DFT results

Calculations on AsTaO4 (I41/a) with r2SCAN+D3(BJ) yield a calculated band gap of 2.4 eV. Calculations on TaW2MoP4 (P-6m2) with PBEsol+SOC yield a calculated band gap of 0.0 eV. Calculations on 2H-MoTe2 (P63/mmc) with HSE03 yield a calculated band gap of 1.0 eV. Experimentally, it has a band gap of 1.04 eV (unstrained, layered flake in photodetector). Calculations on VB (Pnma, No. 62) (in the unit cell of MnB) with HSE yield a calculated band gap of 0.0 eV. Experimentally, unstrained VB (Cmcm) has a band gap of 0 eV (metallic, no gap). Calculations on TiPdGe (F4̄3m, No. 216) with revPBE0 yield a calculated band gap of 1.6 eV. Calculations on montroydite (HgO) (Pnma) (+1% biaxial strain in the (001) plane) with EV93 yield a calculated band gap of 1.5 eV. When unstrained HgO (Pnma) is measured, the band gap is 2.19 eV (powder, photoconductivity). With HISS, we obtain for K₂CaMgAs₂ (P4̄m2, No. 115) a calculated band gap of 2.2 eV. With HSE, we obtain for Ir₂PdGe₃ (P4/mmm, No. 123) a calculated band gap of 0.0 eV. Calculations on Mg₂Mn₂Ti (I4/mmm, No. 139) with r²SCAN (remark: doubtful) yield a calculated band gap of 0.0 eV. Calculations on MgBeSi₂As₄ (I4̄, No. 82) with HSE yield a calculated band gap of 1.8 eV. Calculations on MgZn₇S₆Se₂ (P3m1, No. 156) with DD-RSH-CAM yield a calculated band gap of 3.5 eV. With SCAN+rVV10, we obtain for rocksalt SnSe a calculated band gap of 0.0 eV. In experiments on SnSe (orthorhombic, Pnma), the band gap is 0.9 eV.